Within PET-MAD-S 1.6 (machine-learned potential), MoIr3Al2 [P4/mmm] is found to have a wavenumber of the lowest-lying optical phonon at the Brillouin zone centre (negative if imaginary) of 88.57 1/cm. Co₂Pd₂Fe₃ [I4mm] was studied in HSE06, where its theoretical band gap equals 0.00 eV. Fe₂Pt₃Al [Cmmm] (opposite spins on successive (100) layers) was studied in r2SCAN, where its magnetic moment equals 0.00 μ_B/atom. ordered Cd₀.₇₅Hg₀.₂₅Te [Pmm2] was studied in HSE06, where its ρ equals 6.156 g/cm3 and its mean NN distance equals 2.841 Å. Within PBEsol, RuPd4IrSi3 [Amm2] is found to have a ρ of 10.66 g/cm3, a mean NN distance of 2.407 Å, a unit-cell edge length a of 3.650 Å, a unit-cell parameter b of 10.41 Å, a lattice constant c of 6.586 Å and a mean Ir-site bond distance (CN = 4) of 2.382 Å. Within SCAN, Ta₅Pd₂ [I4/mmm] (remark: doubtful: it includes the strain energy of another functional's geometry) is found to have a ΔEf of -0.23 eV per atom. Ba2NiLi3Si2 [P3m1] was studied in PBEsol, where its mean atomic volume equals 21.7 Å3/atom. Within PBEsol, YAuSnS₃ [Cmcm] (+1.5% equibiaxial strain in (001)) is found to have a hole effective mass (harmonic mean over directions) of 0.348 m_e, an E_strain of 2.468 meV atom⁻¹ and an avg. in-plane stress (+ = tension) of 1.167 GPa. Within r2SCAN+rVV10, YGaI₂Cl₂ [P1̄] (-2% equibiaxial strain in (001)) is found to have a maximum first-shell Ga–neighbour separation r_max of 3.242 Å and a strain along the (001) plane normal of 1.756 %. Mg₂AgF₅ [Cmcm] (-2% equibiaxial strain in (001)) was studied in r2SCAN, where its theoretical band gap equals 2.79 eV. Co₅Pd₃ [R3m] (pressurized to 10 GPa) was studied in r2SCAN, where its magnetic moment equals 1.30 μ_B/atom. Within MACE-MPA-0 (machine-learned potential), Sc₆C [P3̄1m] is found to have a VRH shear modulus G of 24.49 GPa, a Young's modulus (Voigt–Reuss–Hill average) of 62.52 GPa, an elastic constant C11 of 90.60 GPa, an elastic constant C12 of 27.99 GPa, an elastic constant C13 of 22.08 GPa and an elastic constant C33 of 93.74 GPa. CeBiTe [P4/nmm] (-1.5% biaxial strain in the (100) plane) was studied in r2SCAN (remark: doubtful: the cells may be in different spin or electronic states, so their differences needn't come from the stated change), where its magnetic moment equals 0.27 μ_B/atom. Cd₂PbO₄ [Pbam] was studied in r2SCAN, where its ρ equals 8.694 g/cm3, its mean NN distance equals 2.210 Å, its unit-cell edge length a equals 5.710 Å, its unit-cell parameter b equals 9.983 Å, its lattice constant c equals 3.324 Å and its mean Pb-site bond distance (CN = 6) equals 2.195 Å. Experimentally, Cd2PbO4 (Pbam) has a = 5.671, b = 9.902 Å (on the paper's own axes). Within LDA, indium selenoiodide [P3m1] is found to have an average electron effective mass of 0.30 m_e. Within LDA, Li₃AgLu₄Te₈ [P3̄m1] is found to have a mean atomic volume of 25.4 Å3/atom. Within PET-MAD-S 1.6 (machine-learned potential), NaSn₂As₂ [R3̄m] (-0.75% axial strain in the [11̄00] direction) is found to have an E_strain of 0.362 meV atom⁻¹ and a uniaxial stress (tension positive) of -0.579 GPa. Within HSE06, RuRh₂Al₃ [P3̄m1] (keeping the RuNi₂Al₃ lattice) is found to have a theoretical band gap of 0.00 eV. Within PBEsol, HfTi₂PdNi₃P₄ [Pm] is found to have a mean atomic volume of 13.9 Å3/atom. PtPdCo₆Si₄ [Pm] was studied in PET-OMat-S (machine-learned potential), where its mean atomic volume equals 11.7 Å3/atom. Within r2SCAN+rVV10, Nb2MoReSe8 [P3m1] is found to have a ΔEf of -0.72 eV per atom. Within HSE06, YPdAl5 [P4/mmm] (+1% uniaxial strain along [100]) is found to have a mean atomic volume of 18.3 Å3/atom. ordered Zr₀.₅Ti₀.₅PdSi [R3m] was studied in r2SCAN-L, where its mean atomic volume equals 17.8 Å3/atom. Ta₂TiMo₅ [I4/mmm] was studied in PET-MAD-S 1.6 (machine-learned potential), where its mean atomic volume equals 16.3 Å3/atom. Within mBEEF, ordered In₀.₅Al₀.₅P₀.₂₅As₀.₇₅ [Cmmm] (pressurized to 2 GPa) is found to have a mean atomic volume of 19.5 Å3/atom. Within PBEsol, Y₂S₂Te [I4/mmm] is found to have a mean atomic volume of 26.0 Å3/atom. Within HSE06, Li₄TiS₄ [I4̄2m] is found to have a theoretical band gap of 3.57 eV. K3SF [Pm-3m] was studied in evGW@r2SCAN, where its theoretical Eg (direct) equals 5.446 eV and its median of the optical transition energies equals 9.295 eV. face-centered cubic palladium was studied in r2SCAN, where its mean atomic volume equals 15.0 Å3/atom. In experiments on it, the volume is 14.71 Å³/atom (diffraction). Within SCAN, CsCoBr₃ [Pm3̄m] (remark: not the ground state) is found to have an average DOS within approximately ±0.4 eV of the Fermi level of 0.925 states/eV per atom, a spin polarisation near the Fermi level of -63.96 % and a max. atomic spin moment ms of 2.310 Bohr magnetons. GaBr₂I [C2/m] (pressurized to 2 GPa) was studied in r2SCAN+D3(BJ), where its unit-cell edge length a equals 12.10 Å, its unit-cell parameter b equals 7.152 Å, its lattice constant c equals 7.251 Å, its ρ equals 4.561 g/cm3, its mean NN distance equals 2.360 Å and its shortest center-to-vertex distance in the Ga coordination polyhedron equals 2.265 Å. Within r2SCAN, C₂Si₃ [Imma] is found to have a ρ of 2.929 g/cm3, a mean NN distance of 1.891 Å, a unit-cell edge length a of 3.169 Å, a unit-cell parameter b of 3.216 Å, a lattice constant c of 24.10 Å and a mean C-site bond distance (CN = 4) of 1.888 Å.